DFT results

According to SevenNet-0 (machine-learned potential), L12 PtNi3 in Pm-3m (on the lattice of PtCu3) (remark: without LO-TO splitting) has a highest phonon wavenumber at q = 0 (without LO–TO splitting) of 214 cm^-1. According to r²SCAN, Ga$_{5}$AlN$_{6}$ in P3m1 (biaxial ε$_{∥}$ = -3.6%, (10$\bar{1}$0) plane) has a lowest zone-center optical phonon frequency (negative if imaginary) of 78.55 cm^-1, an average ε$_{∞}$ of 5.052 and a mean long-wavelength refractive index of 2.248. According to SevenNet-0 (machine-learned potential), NaLaZr$_{2}$O$_{6}$ in Imm2 has an E$_{form}$ of -3.16 eV/atom. At the HSE06@PBE level, a sheet of GeSe (-0.8% biaxial strain in its plane) shows an IP of 4.24 eV. According to GW (G0W0 from PBE), ordered CdTe$_{0.5}$S$_{0.5}$ in P$\bar{4}$m2 has a calculated band gap of 0.98 eV. According to GGA-PBE, TiWO$_{5}$ in Amm2 (biaxial ε$_{∥}$ = +2.4%, (001) plane) has a strain energy of 21.94 meV atom⁻¹ and a mean in-plane stress σ$_{∥}$ (positive = tensile) of 10.83 GPa. According to GGA-PBE, niobium-germanium in Pm$\bar{3}$m has a mean atomic volume of 17.4 Å³/atom. As measured, Nb3Ge (Pm-3n) has a volume of 17.25 Å³/atom (diffraction). According to vdW-DF2, CuAu-type NaBi has a basal-plane ρλ of 10.48 10⁻¹⁶ Ω m² and a ρ × λ parallel to the c axis of 27.38 10⁻¹⁶ Ω m². At the GGA-PBEsol level, ordered GaP$_{0.25}$As$_{0.75}$ in Amm2 shows a mean atomic volume of 22.0 Å³/atom. According to AM05, Na$_{3}$VAs$_{2}$Cl$_{2}$ in Fmm2 (under 1 GPa) has a hole effective mass (harmonic mean over directions) of 0.392 mₑ. According to PET-OMat-S+D3(BJ) (machine-learned potential), ordered MgS$_{0.25}$Se$_{0.5}$Te$_{0.25}$ in Pm has a lowest zone-center optical phonon frequency (negative if imaginary) of 44.84 cm^-1. According to GGA-PBE, InGaAl2O6 in R3 (+1% biaxial strain in the (0001) plane) (remark: doubtful) has a hole effective mass (harmonic mean over directions) of 3.594 mₑ. According to GGA-PBEsol, KEuAg₂As₂ in P3̄m1 has a largest on-site spin moment of 6.386 μ_B. At the GGA-PBEsol level, ordered Ga$_{0.25}$Al$_{0.75}$As in Amm2 (-1.5% strain applied along the [100] axis) shows an a-axis lattice constant of 3.953 Å, a unit-cell edge length b of 8.025 Å, a lattice constant c of 11.41 Å, a D$_{calc}$ of 4.131 g/cm³, an average nearest-neighbour interatomic distance of 2.445 Å and a shortest Ga–neighbor distance in the first coordination shell of 2.446 Å. According to GGA-PBEsol, ordered Co$_{2}$Hf$_{0.5}$Zr$_{0.5}$Si$_{2}$ in Cmmm (+2.25% shear, axes [001] and [100]) has an average nearest-neighbour interatomic distance of 2.339 Å, a shortest Hf–neighbor distance in the first coordination shell of 2.861 Å and a maximum first-shell Hf–neighbour separation r$_{max}$ of 3.045 Å. At the PET-OMat-S (machine-learned potential) level, Fe2PtPd in Pmmm shows a mean atomic volume of 13.1 Å³/atom. At the GW (G0W0 from PBE) level, HfZr$_{2}$SiO$_{8}$ in C2/m shows a calculated band gap of 4.12 eV. According to GGA-PBE, TaNb$_{3}$CN$_{3}$ in Pmm2 has a mean atomic volume of 11.0 Å³/atom. At the PET-OMAD-S (machine-learned potential) level, YVAl$_{6}$ in Fmm2 shows a mean atomic volume of 16.7 Å³/atom. At the r2SCAN+rVV10 level, ZrNbN2 in P4/mmm shows a mean density of states in a window of roughly ±0.2 eV centred on E$_{F}$ of 0.428 states/eV per atom. At the GGA-PBEsol level, tetragonal Ba$_{2}$CoSi$_{2}$O$_{7}$ (non-spin-polarized) shows a calculated band gap of 0.00 eV. At the PET-OMAD-S (machine-learned potential) level, tiemannite (mercury selenide) (biaxial ε$_{∥}$ = +4.5%, (001) plane) shows a mean atomic volume of 29.2 Å³/atom. In the lab, unstrained HgSe (F-43m) shows a volume of 27.98 Å³/atom (diffraction). At the r²SCAN level, Al$_{3}$P$_{2}$As in I$\bar{4}$m2 shows an E$_{form}$ of -0.70 eV/atom. According to GGA-PBEsol, TiPd6Ge3Si3 in P-6m2 has a D$_{calc}$ of 8.253 g/cm³, an average nearest-neighbour interatomic distance of 2.504 Å, an a-axis lattice constant of 5.406 Å, a lattice constant c of 7.858 Å and an average nearest-neighbor distance at the 2-coordinate Ti site of 2.671 Å.